Ni1 Pt1 (#38) | DFT-r2SCAN | mean density of states in a window of roughly ±0.2 eV centred on EF: 1.186 states/eV per atom | DOS spin polarization near EF: -73.72 % | max. atomic spin moment ms: 0.939 μ_B; vs lab value: Ni0.5Pt0.5 (alloy, Fm-3m): ordered moment = 0.28 μB (for Ni, magnetic diffuse neutron scattering)
MnCd2 (P4/mmm), on the lattice of MnAl2 | PBEsol+SOC | mean density of states in a window of roughly ±0.2 eV centred on EF: 0.848 states/eV per atom | max. atomic spin moment ms: 2.260 μ_B | maximum absolute site-resolved orbital moment m_orb: 0.008 μ_B
Ag6 O6 Te1 (#148) | r2SCAN0 | calculated direct band gap: 2.749 eV
Al1 Ge1 Ni1 (#216) | DFT-PBEsol | formation energy per atom: -0.5 eV atom⁻¹
La1 Pb2 Pt1 Si1 (#107) | DFT-PBEsol | incompressibility: 81 GPa
Co6 Sc4 Ta1 Ti1 (#139) | DFT-r2SCAN (remark: doubtful) | incompressibility: 127 GPa
GdNiAl4Ge2 (R-3m) | MACE-MPA-0 (machine-learned potential) | formation energy per atom: -0.5 eV atom⁻¹
Ba1 Cu1 Zn2 (#63), +1% biaxial strain parallel to (100) | DFT-PBEsol | E_strain: 0.725 meV per atom | ⟨σ∥⟩ (tension positive): 0.647 GPa
F6 Ge1 K2 (#225) | HSE06+BSE | ground-state direct-exciton binding energy: 3.198 eV | energy of the first bright exciton: 6.479 eV | n(589 nm) with excitonic effects: 1.455; vs lab value: F6 Ge1 K2 (hexagonal): refractive index = 1.381 (at 589 nm, along c)
Mn2Cl2BrI (R3m) | SCAN+rVV10 | magnetic moment per atom: 1.7 μB per atom
Hf5C4P (Immm) | MACE-MPA-0 (machine-learned potential) | lowest Γ-point phonon frequency excluding acoustic modes (imaginary reported as negative): 58.06 cm⁻¹
ordered Al0.5In0.5N (#156) | DFT (LDA) | volume per atom: 13 Å³ per atom
C2H6N10O2 (#2), +1% biaxial strain parallel to (001) | TASK (remark: doubtful) | directionally averaged hole effective mass (harmonic mean): 5.809 m_0
Sn3Ge2Si7 (P3m1) | PET-OMat-S (machine-learned potential) | incompressibility: 63 GPa
C38H22 (#14) | DFT (LDA) | calculated bandgap energy: 1.3 eV
Ti2MnFeCu2Al2 (P-4m2) | MACE-MPA-0 (machine-learned potential) | G_Hill: 60.69 GPa | Young's modulus (Voigt–Reuss–Hill average): 156.6 GPa | C11: 226.8 GPa | C12: 51.43 GPa | C13: 98.75 GPa | C33: 167.4 GPa